Formula & Space group & Case & Method & Remark & Computed band gap [eV] & measured \\
\hline
Hf6CNO & P312 & - & HISS & - & 0.00 & - \\
In2GaAlP4 & Cm & - & DD-RSH-CAM & - & 2.17 & Al0.25Ga0.25In0.5P (alloy, F-43m): band gap = 2.25 eV (disordered alloy, at direct-indirect crossover composition) \\
hexagonal Zr$_{2}$AgAuZn$_{2}$ & P-6m2 & 7.5 GPa & HISS & - & 0.00 & - \\
trigonal Cs$_{2}$NaIrCl$_{6}$ & P-3m1 & - & GW (G0W0 from HSE06) & - & 5.10 & - \\
orthorhombic Ti$_{3}$Ru & Immm & using the Zr$_{3}$Ru cell parameters & SCAN+rVV10 & - & 0.00 & - \\
tetragonal TiRu$_{4}$Zn$_{2}$Ge & P4/mmm & - & PBEsol+SOC & - & 0.00 & - \\
hexagonal ZrPtZn & P-62m & using the ZrPtAl cell parameters & HSE06 hybrid DFT & - & 0.00 & - \\
cubic zinc peroxide & - & +1% equibiaxial strain in (001) & HSE06 hybrid DFT & - & 4.43 & ZnO2 (Pa-3): band gap = 4.6 eV (nanostructure, optical absorption) \\
orthorhombic Al$_{6}$AsSb$_{5}$ & Pmm2 & - & HSE06 hybrid DFT & - & 1.52 & - \\
rhombohedral In$_{4}$Al$_{3}$As$_{2}$Bi$_{5}$ & R3m & using the In$_{4}$Al$_{3}$As$_{2}$Sb$_{5}$ cell parameters & AM05 & - & 0.00 & - \\
Ca2Rh3As & R-3m & +1% biaxial strain in the (0001) plane & HSE06 hybrid DFT & - & 0.00 & - \\
tetragonal TiZrBi & I4/mmm & - & HSE06 hybrid DFT & - & 0.00 & - \\
CoNiGeSi & Pmn21 & - & HSE06 hybrid DFT & - & 0.00 & - \\
tetragonal Li$_{2}$BaAsP & I4mm & - & HSE06 hybrid DFT & - & 0.85 & - \\
tetragonal CaAuZn$_{3}$ & I4mm & - & vdW-DF2 & - & 0.00 & - \\
orthorhombic HfMo$_{2}$NbN$_{4}$ & Pmm2 & - & DFT-LDA & - & 0.00 & - \\
tetragonal ZrGeSb & P4/nmm & ε_[001] = -1%, uniaxial & HISS & - & 0.00 & - \\
orthorhombic ordered In$_{0.75}$Al$_{0.25}$As & Pmm2 & - & evGW@r2SCAN & - & 0.84 & - \\
hexagonal HgP$_{2}$ & P6$_{3}$/mmc & 2 GPa & TASK & - & 0.61 & - \\
tetragonal ordered Mg$_{0.4}$Zn$_{0.6}$O & I4/mmm & - & B3PW91 & - & 3.70 & Mg0.4Zn0.6O (alloy, wurtzite, P63mc): optical gap = 4.35 eV (film, 298 K, direct-gap plot, excitonic edge, barrier layer, optical transmittance) \\
rhombohedral ordered Sn$_{0.5}$Ge$_{0.5}$S$_{0.5}$Te$_{0.5}$ & R3m & - & GW (G0W0 from HSE06) & doubtful: the gap is so narrow that the bands may be crossed or inverted & 0.14 & - \\
rhombohedral YAuTe$_{2}$ & R-3m & - & DFT (PBEsol) & - & 0.61 & - \\
cubic IrAsS & P2$_{1}$3 & using the IrSbS cell parameters & PBE0 & - & 3.07 & - \\
cubic Sc$_{2}$ZnGa & Fm-3m & - & WC & - & 0.00 & - \\